KY$_{2}$CuS$_{4}$ (Cmcm, #63), (001) biaxial strain, ε = +0.5% | PET-OMAD-S+D3(BJ) (machine-learned potential) | total energy per atom referenced to zero strain: 0.412 meV atom⁻¹ | avg. in-plane stress (+ = tension): 0.612 GPa
CdMnTe$_{2}$ (Cm, #8), (001) biaxial strain, ε = -0.75% | mBJ | magnetic moment: 0.00 μ_B/atom
Nb$_{3}$VN$_{4}$ (P$\bar{6}$m2, #187) | RPBE (remark: doubtful: it includes the strain energy of another functional's geometry) | ΔH$_{f}$: -1.14 eV/atom
Au$_{2}$Te$_{2}$Se, free-standing 2D crystal, using the Bi$_{2}$Te$_{2}$Se cell parameters | PBEsol (remark: doubtful) | density of electronic states g(E) within roughly 0.2 eV on either side of the Fermi level: 0.608 states/eV per atom
YLuSi$_{2}$O$_{7}$ (C2, #5), uniaxial strain ε = -1.6% along [001] | PBEsol | directionally averaged hole effective mass (harmonic mean): 2.369 mₑ | total energy per atom referenced to zero strain: 1.359 meV atom⁻¹ | uniaxial stress (tension positive): -1.965 GPa
Sn2SSe3, sheet | PBE | average electron effective mass: 0.31 mₑ
zinc-blende SiGe (F$\bar{4}$3m, #216) | PBEsol | relative total energy (Cm phase taken as zero): 11.04 meV atom⁻¹
Mo2ReS8Ta (No. 10), at 4.5 GPa | LDA (VWN) | theoretical band gap: 0.00 eV
BaTiO3 (Amm2), +2% uniaxial strain along [010] | AM05 | total energy per atom referenced to zero strain: 2.973 meV atom⁻¹ | uniaxial stress (tension positive): 3.535 GPa
Ag$_{4}$ClI$_{3}$ (P3m1, #156), [1$\bar{1}$00]–[0001] shear strain: +1.5% | HSE06@PBE | theoretical band gap: 2.04 eV
Ga$_{5}$P$_{3}$As$_{2}$ (R3m, #160) | GW (G₀W₀@PBE) | theoretical band gap: 1.68 eV [observed: GaAs0.4P0.6 (alloy, F-43m): band gap 2.1 eV (300 K)]
Nb3Mo3CuAl (R3) | PBEsol | lattice parameter a: 7.069 Å | c lattice constant: 8.631 Å | theoretical density: 8.763 g/cm^3 | average nearest-neighbour interatomic distance: 2.554 Å | minimum first-shell distance around Mo: 2.485 Å | d$_{max}$ from Mo to its first coordination shell: 3.106 Å
NaLi2CuO2 (I4mm), +3% biaxial strain in the (001) plane, other dimensions held | TASK | theoretical band gap: 3.32 eV
indium monobromide (InBr), free-standing 2D crystal | LDA | average electron effective mass: 0.26 mₑ
MgHF (F$\bar{4}$3m, #216) | LDA | total (electronic + ionic) dielectric constant: 10.5
zinc-blende cadmium(II) selenide (F$\bar{4}$3m, #216), (111) biaxial strain, ε = +1.5% | PET-OMat-S (machine-learned potential) (remark: without LO-TO splitting) | highest-frequency Γ mode without LO–TO splitting: 152 cm-1 [observed: unstrained CdSe (zincblende, F-43m): zone-centre TO phonon 169 cm⁻¹ (300 K)]
Sr2RuTiO6 (P4/mmm), -0.8% biaxial strain in the (001) plane | LDA | theoretical band gap: 0.00 eV
Hf$_{2}$VN$_{3}$ (Immm, #71), (110)-layered antiferromagnetic order | r2SCAN | density of electronic states g(E) within roughly 0.4 eV on either side of the Fermi level: 0.402 states/eV per atom | highest spin moment of any atom: 1.657 Bohr magnetons
CoPt$_{4}$Ni$_{3}$Si$_{8}$ (Pm, #6) | PBE (remark: doubtful: the result may have an error that comes from the set-up or the analysis) | d$_{max}$ from Ni to its first coordination shell: 2.780 Å
In$_{2}$GaN$_{3}$ (P$\bar{3}$m1, #164), (10$\bar{1}$0) biaxial strain, ε = +1.5% | GFN1-xTB (tight binding) | lowest zone-center optical phonon frequency (negative if imaginary): 80.00 cm-1
InSbSeTe2, sheet | PBEsol | theoretical band gap: 0.54 eV
FeNiTi$_{2}$O$_{6}$ (R3, #146), (0001) biaxial strain, ε = +1% | SevenNet-0 (machine-learned potential) | total energy per atom referenced to zero strain: 1.636 meV atom⁻¹ | avg. in-plane stress (+ = tension): 2.484 GPa
Na2LaNdO4 (I-4m2) | PBEsol | lattice parameter a: 4.729 Å | c lattice constant: 11.06 Å | theoretical density: 5.280 g/cm^3 | average nearest-neighbour interatomic distance: 2.379 Å
IrPt$_{7}$Si$_{8}$ (Pm, #6), (100) biaxial strain, ε = -3% | r2SCAN | theoretical band gap: 0.00 eV
PbSi5C4Ge2 (R3) | MACE-MPA-0 (machine-learned potential) | bulk modulus B: 97 GPa
β-quartz silicon(IV) oxide | HSE06@PBE | theoretical E$_{g}$ (direct): 7.726 eV [observed: SiO2 (P42/mnm): optical gap 8.75 eV (single crystal, 290 K, optical absorption threshold)]
Ca$_{6}$ZrO$_{8}$ (Fm$\bar{3}$m, #225) | SevenNet-0 (machine-learned potential) | bulk modulus B: 98 GPa
Ni$_{5}$CuBi$_{2}$ (Amm2, #38) | revPBE | density of electronic states g(E) within roughly 0.2 eV on either side of the Fermi level: 1.134 states/eV per atom
CdB$_{4}$Si (Pmmm, #47) | r2SCAN | average volume per atom: 10.2 Å³/atom
LiNiGeO$_{4}$ (Cmcm, #63) | r2SCAN | magnetic moment: 0.14 μ_B/atom
MgZn$_{2}$O$_{3}$ (P3m1, #156), 17% unlike-species pairs, P3m1 ordering | PBE | theoretical E$_{g}$ (direct): 1.167 eV [observed: MgZn2O3 (alloy, P63mc): band gap 3.99 eV (film, optical transmission)]
In$_{2}$Ga$_{3}$P$_{5}$ (R3m, #160) | PBE (remark: doubtful: it includes the strain energy of another functional's geometry) | ΔH$_{f}$: -0.34 eV/atom